Computed values

Calculations on TiMoAlC in P-3m1, No. 164 with GGA-PBEsol (remark: without LO-TO splitting) yield a top zone-centre optical mode of 665 1/cm.

Calculations on Ca2SnPbO6 in Fm-3m, No. 225 with MACE-MPA-0+D3(BJ) (machine-learned potential) (remark: without LO-TO splitting) yield a top zone-centre optical mode of 818 1/cm.

With GFN1-xTB (tight binding), we obtain for Ge3Si5 in Pmm2, No. 25 (remark: without LO-TO splitting) a top zone-centre optical mode of 440 1/cm.

With PET-OMat-S+D3(BJ) (machine-learned potential), we obtain for WMoS2Se2 in P-6m2, No. 187 (uniaxially strained by -1% along [1-100]) (remark: without LO-TO splitting) a top zone-centre optical mode of 422 1/cm.

As measured, unstrained SnS2 (P-3m1) has a highest zone-centre phonon of 339 cm⁻¹ (single crystal, room-temperature far-infrared reflectivity). Calculations on SnS2 in Fd-3m (+2% uniaxial strain along [110], other dimensions held) with GGA-PBEsol (remark: without LO-TO splitting) yield a top zone-centre optical mode of 313 1/cm.

Calculations on TaWMoP3 in R3, No. 146 with SevenNet-0 (machine-learned potential) (remark: without LO-TO splitting) yield a top zone-centre optical mode of 323 1/cm.

With PET-MAD-S 1.6 (machine-learned potential), we obtain for a sheet of GaS (+0.5% uniaxial strain in its plane, at right angles to a shortest lattice vector) (remark: without LO-TO splitting) a top zone-centre optical mode of 367 1/cm.

Calculations on alpha-LiBi with PBE+D3 (remark: without LO-TO splitting) yield a top zone-centre optical mode of 268 1/cm.

When unstrained GaAs (F-43m) is measured, the highest zone-centre phonon is 269.1 cm⁻¹ (polycrystal, 295 K, micro-Raman). With revPBE, we obtain for gallium(III) arsenide in P63mc, No. 186 (constrained to the InAs lattice) (remark: without LO-TO splitting) a top zone-centre optical mode of 190 1/cm.

With PET-OMat-S (machine-learned potential), we obtain for Ba3SrSi8 in R32, No. 155 (remark: without LO-TO splitting) a top zone-centre optical mode of 348 1/cm.

With PET-OMat-S (machine-learned potential), we obtain for K3NaAg8 in P3m1, No. 156 (remark: without LO-TO splitting) a top zone-centre optical mode of 152 1/cm.

With GGA-PBE, we obtain for zinc tin nitride in R3m, No. 160 (remark: without LO-TO splitting) a top zone-centre optical mode of 602 1/cm.

With PET-MAD-S 1.6 (machine-learned potential), we obtain for Zr2CN in P4/mmm, No. 123 (-1.5% biaxial strain parallel to (100)) (remark: without LO-TO splitting) a top zone-centre optical mode of 514 1/cm.

Calculations on Sc3InN4 in P4/mmm, No. 123 (uniaxially strained by +1% along [100]) with GGA-PBEsol (remark: without LO-TO splitting) yield a top zone-centre optical mode of 615 1/cm.

Calculations on AlInN2 in Cmmm, No. 65 (constrained to the ScInN2 lattice) with GGA-PBEsol (remark: without LO-TO splitting) yield a top zone-centre optical mode of 601 1/cm.

When Si0.5Ge0.5 (diamond-type random alloy, Fd-3m) is measured, the highest zone-centre phonon is 490 cm⁻¹ (film, 300 K, Raman scattering). With GFN1-xTB (tight binding), we obtain for SiGe in Pmma, No. 51 (+2.4% biaxial strain parallel to (100)) (remark: without LO-TO splitting) a top zone-centre optical mode of 415 1/cm.

Calculations on Al2PAs in P3m1, No. 156 with MACE-MPA-0 (machine-learned potential) (remark: without LO-TO splitting) yield a top zone-centre optical mode of 381 1/cm.

Calculations on MgLu2O4 in I4/mmm, No. 139 (at p = 4.5 GPa) with DFT-LDA (remark: without LO-TO splitting) yield a top zone-centre optical mode of 1000 1/cm.

Calculations on rock-salt TaC in Fm-3m (-2.4% biaxial strain in the (001) plane) with PET-OMAD-S (machine-learned potential) (remark: without LO-TO splitting) yield a top zone-centre optical mode of 648 1/cm.

Calculations on InBN2 in P-4m2, No. 115 with GGA-PBEsol (remark: without LO-TO splitting) yield a top zone-centre optical mode of 881 1/cm.

With GGA-PBE, we obtain for MnZn in Pm-3m, No. 221 (remark: not the ground state; without LO-TO splitting) a top zone-centre optical mode of 238 1/cm.

With PET-OMat-S (machine-learned potential), we obtain for a sheet of WMoS4 (-1% equibiaxial in-plane strain) (remark: without LO-TO splitting) a top zone-centre optical mode of 452 1/cm.

When SiCo (B20 cubic, P213) is measured, the highest zone-centre phonon is 423.4 cm⁻¹ (single crystal, 40 K, inelastic neutron scattering). Calculations on CsCl-type SiCo in Pm-3m with MACE-MPA-0 (machine-learned potential) (remark: without LO-TO splitting) yield a top zone-centre optical mode of 296 1/cm.

With GGA-PBE, we obtain for AgAu3Se2 in R-3m (remark: without LO-TO splitting) a top zone-centre optical mode of 148 1/cm.